DFT results

Cs2Se5 (P2_12_12_1) by GGA-PBE (remark: doubtful: the k-points may have missed a band edge, or a crossing of bands) => electron effective mass m* 1.19 m₀
Sn3PtSe8 (P-3m1), +1% biaxial strain in the (0001) plane by rev-vdW-DF2 => out-of-plane strain normal to (0001) -1.421 %
ordered Si0.5Ge0.5 (P3m1), at 3 GPa by AM05 => calculated energy band gap 0.34 eV [measured: Si0.5Ge0.5 (alloy, amorphous): optical gap = 1.43 eV (film, hydrogenated a-Si,Ge:H, about 50 at.% Ge, magnetron sputtered, Tauc plot)]
K4SnS4 (P-43m) by GGA-PBEsol => ρ 2.496 g/cm^3, average nearest-neighbor distance 2.756 Å, unit-cell parameter a 6.450 Å, mean distance between the potassium site and the 7 closest atoms 3.274 Å
AsCr2Cu2P (P4mm) by PET-OMat-S (machine-learned potential) => E_f -0.05 eV/atom
face-centered cubic Re by rSCAN => density of states within about 0.2 eV of the Fermi energy 0.803 states/eV per atom, ⟨v_F⟩ 7.589 10⁵ m/s, G_VRH 185.1 GPa, polycrystalline Young's modulus (Hill) 480.3 GPa, elastic stiffness coefficient c11 585.5 GPa, elastic stiffness coefficient c12 299.3 GPa [measured: Re (P63/mmc): shear modulus = 178 GPa, Young's modulus = 465.82 GPa (polycrystal, 293 K, sintered, annealed)]
1T-Se2Ti, +0.75% (0001) biaxial strain by PBE+D3(BJ) => mean atomic volume 20.7 Å3/atom [measured: unstrained Se2Ti (P-3m1): volume = 21.80 Å³/atom (diffraction)]
CuGa2InO4 (P-6m2), shear strain of +2.25% between the [0001] and [11-20] directions by SevenNet-l3i5+D3(BJ) (machine-learned potential) => E(ε) − E(0) 0.384 meV per atom, τ 0.459 GPa
Br2CsISn perovskite (P4/mmm) by r²SCAN => calculated energy band gap 0.47 eV [measured: Br2CsISn (alloy, Pm-3m): band gap = 1.65 eV (optical absorption onset)]
cubic perovskite PbSnO3 (Pm-3m) by GGA-PBEsol => K_0 158 GPa
Be3HgS3Se (P3m1) by WC => electron effective mass m* 0.29 m₀
BeCrCsF6 (P2_1/m) by PBE+U => net magnetization 0.00 Bohr magnetons per atom
BaSc2HfO6 (I-42m) by SevenNet-0 (machine-learned potential) => lowest optical-branch frequency at the BZ center (negative for an imaginary mode) -221.7 cm-1
c-BP, ε = -1.5% along [111], all other strain components zero by GFN1-xTB (tight binding) => calculated minimum direct band gap 3.077 eV [measured: BP (F-43m): smallest direct gap = 4.25 eV (film, photo- and electroreflectance)]
AsInNi6 (P4/mmm), +2.4% (100) biaxial strain, out-of-plane dimension fixed by GGA-PBEsol => E(ε) − E(0) 15.81 meV per atom, average in-plane normal stress (+ tensile, − compressive) 8.902 GPa
Ge2Pt3 (Cmcm), -1.2% [010] uniaxial strain by GGA-PBEsol => density of states within about 0.2 eV of the Fermi energy 0.399 states/eV per atom, E(ε) − E(0) 1.078 meV per atom, uniaxial normal stress (compression negative) -1.654 GPa